Simulation summary

1. CsCrN2 [Fd-3m, No. 227], (111) slab: r2SCAN surface energy per unit area 0.55 J m⁻²
2. CuP2 [P2_1/c, No. 14]: r2SCAN atomic volume 16.0 A^3/atom [experimental value: volume = 16.14 Å³/atom (diffraction)]
3. merwinite (Ca3MgSi2O8), (100) slab: r2SCAN surface energy per unit area 1.16 J m⁻²
4. Nb4O5 [I4/m, No. 87]: r2SCAN crystal density 7.57 g/cm3, energy relative to the most stable decomposition products 312 meV/atom, cohesive energy E_c 6.55 eV/atom, DOS at E_F 0.33 per eV per atom
5. AgAsO2 [P2_1, No. 4], (100) slab: r2SCAN surface energy per unit area 0.20 J m⁻²
6. TaMn2B4 [Immm, No. 71]: r2SCAN atomic volume 8.8 A^3/atom
7. BaTe2 [I4/mcm]: HSE06 calculated lowest direct bandgap 1.95 eV
8. K2Li3GaO4 [Ibam, No. 72]: r2SCAN magnetic moment 0.00 μ_B/atom
9. FeNbTe3 [P2_1/m, No. 11]: HSE06 calculated lowest direct bandgap 0.46 eV
10. LiY12Co6 [Im-3, No. 204]: r2SCAN (remark: the magnetic order is undecided) magnetic moment 0.01 μ_B/atom
11. Sn4S5 [C2/m, No. 12], (40-1) slab: r2SCAN surface energy per unit area 0.09 J m⁻²
12. CaCo2Ga3 [Cmcm, No. 63], (010) slab: r2SCAN WF 3.85 eV
13. Rh7In [Fm-3m, No. 225]: r2SCAN formation enthalpy -0.10 eV/atom
14. Na3AsS4 [I-43m, No. 217]: r2SCAN formation enthalpy -0.92 eV/atom
15. Gd6NiTe2 [P-62m, No. 189]: r2SCAN incompressibility 57 GPa
16. KNi3(PO4)(P2O7) [P21/c]: r2SCAN+U formation enthalpy -2.17 eV/atom
17. Ca2Zn3Pb6 [Cmcm, No. 63]: HSE06 calculated band gap 0.00 eV
18. NiTa3S6 [P6_322, No. 182]: r2SCAN atomic volume 17.3 A^3/atom
19. LiAlTiO4 [Imma, No. 74], (013) slab: r2SCAN surface energy per unit area 1.46 J m⁻²
20. cubic GeTe [Fm-3m, No. 225]: r2SCAN atomic volume 26.7 A^3/atom [experimental value: volume = 27.16 Å³/atom (diffraction)]
21. ScCrF6 [Fm-3m, No. 225]: r2SCAN formation enthalpy -3.69 eV/atom
22. Cu3PS4 [I-42m]: HSE06 Young's modulus (Y) 88.2 GPa, G 34 GPa, modulus of volume elasticity 77 GPa
23. Pb3CrO6 [Cmc21]: HSE06 calculated band gap 2.39 eV
24. Ti3Nb2Mo [P21/m]: r2SCAN magnetic moment 0.00 μ_B/atom